First-principles data

Co3GeRuSi3 in R3, rhombohedral; DFT-r2SCAN; density of states within about 0.2 eV of the Fermi energy: 0.410 states/eV per atom; near-EF spin polarization: -55.50 %; largest atomic spin magnetic moment: 0.451 Bohr magnetons
dinickel silicide in Pnma, orthorhombic; DFT-HSE06; mean atomic volume: 10.7 Å3/atom [measured: volume 10.92 Å³/atom (diffraction)]
AlBi2In4P3 in I-4m2, tetragonal; WC (remark: doubtful: it includes the strain energy of another functional's geometry); heat of formation: -0.04 eV per atom
CGa2Y4 in I4/mmm, tetragonal; DFT-PBEsol; heat of formation: -0.49 eV per atom
Zr4CoNi intermetallic in I422, tetragonal; PET-OMat-S (machine-learned potential); compression modulus: 106 GPa
BaSrRhGe in R3m, -2% biaxial strain in the (0001) plane; DFT-r2SCAN; density of states within about 0.2 eV of the Fermi energy: 0.978 states/eV per atom; ΔE vs. the undeformed cell: 8.288 meV atom⁻¹; average of the two in-plane principal stresses (tension taken as positive): -1.895 GPa
CsCdIrCl6 (cesium cadmium iridium chloride) in P312, trigonal, with the lattice vectors of CsMgIrCl6; DFT-PBEsol; calculated Eg^dir: 2.309 eV
AgPd2Zn intermetallic in Fm-3m, cubic, I4/mmm starting geometry; DFT-HSE06; mean atomic volume: 15.3 Å3/atom
TiCo7 intermetallic in Fm-3m, cubic; DFT-PBEsol; elastic stiffness constant C44: 151.4 GPa; largest atomic spin magnetic moment: 1.387 Bohr magnetons; MAE (positive for easy axis): 0.000 meV atom⁻¹; magnetocrystalline anisotropy energy density (positive for an easy axis): 0.000 MJ/m³; mL (most magnetic element): 0.058 Bohr magnetons; ν (Hill average): 0.297
TiMoRu2 intermetallic in P4/mmm, tetragonal, (100)-plane biaxial strain: -1.6%; DFT-PBEsol; calculated band gap: 0.00 eV
In2SSe2 in I41md, at 2 GPa; DFT-HSE06; calculated band gap: 2.41 eV
La3Al15Ti5O37 (lanthanum aluminum titanium oxide) in Cc, monoclinic; DFT-PBEsol; lowest zone-center optical phonon frequency (negative if imaginary): 56.53 cm^-1